According to HSE06, orthorhombic Dy2HfS5 in Pnma (remark: 4f levels left out) has a computed band gap of 2.0 eV.
At the HSE06 level, Ca4PuH10 in R-3m shows a computed band gap of 0.0 eV.
Measurements on NdGa2 (P6/mmm) find a band gap of 0 eV (a metal, no gap). At the r2SCAN level, hexagonal NdGa2 in P6/mmm (remark: 4f levels left out) shows a computed band gap of 0.0 eV.
Experiment gives Bi2TeSe2 (alloy, R-3m) a band gap of 0.25 eV (ARPES at 10-80 K). At the GW (G₀W₀@r²SCAN) level, rhombohedral Bi2TeSe2 in R3m shows a computed band gap of 0.8 eV.
According to HSE06, NiInSb in F-43m has a computed band gap of 0.0 eV.
At the HSE06 level, tetragonal Rb3Ca2H7 in I4/mmm shows a computed band gap of 4.4 eV.
At the HSE06 level, monoclinic TlMnInBr4 in P21/m shows a computed band gap of 3.6 eV.
At the HSE06 level, orthorhombic Mg2Sn5 in Pmmn shows a computed band gap of 0.0 eV.
At the r2SCAN level, MnCo5 in C2/m shows a computed band gap of 0.0 eV.
At the HSE06 level, tetragonal RbCuBr3 in I4/mmm shows a computed band gap of 0.1 eV.
At the r2SCAN level, Na2ZrGeO5 in P21/c shows a computed band gap of 4.2 eV.
According to HSE06, NiIn2S4 in Imma has a computed band gap of 1.9 eV.
At the r²SCAN+rVV10 level, Cs2MnSnS4 in Fddd shows a computed band gap of 2.2 eV.
According to r2SCAN, orthorhombic Gd2(CN2)NBr in Cmmm has a computed band gap of 2.1 eV.
At the HSE06 level, CsCuRuF6 in C2/c shows a computed band gap of 2.3 eV.
According to r2SCAN, trigonal Hf6N in P-31c has a computed band gap of 0.0 eV.
At the HSE06 level, Cu2PdGeS4 in I-42m shows a computed band gap of 0.0 eV.
According to HSE06, CsK3Cd2Pb2 in Pm has a computed band gap of 0.3 eV.
As measured, Sr2CaWO6 (double perovskite, P21/c) has a band gap of 3.51 eV (powder, optical gap quoted from earlier work). According to r2SCAN, Sr2CaWO6 in I4/m has a computed band gap of 3.5 eV.
At the HSE06 level, orthorhombic C2H6AlBr3Te in Pbcm shows a computed band gap of 4.6 eV.
At the HSE06 level, LaRhPO in P4/nmm shows a computed band gap of 0.0 eV.
At the HSE06 level, Rb2LuSi4O10F in P21/m shows a computed band gap of 6.7 eV.
At the HSE06 level, NiInIO6 in P42nm shows a computed band gap of 2.5 eV.
According to HSE06, Rb2YAcS4 in P2/m has a computed band gap of 3.4 eV.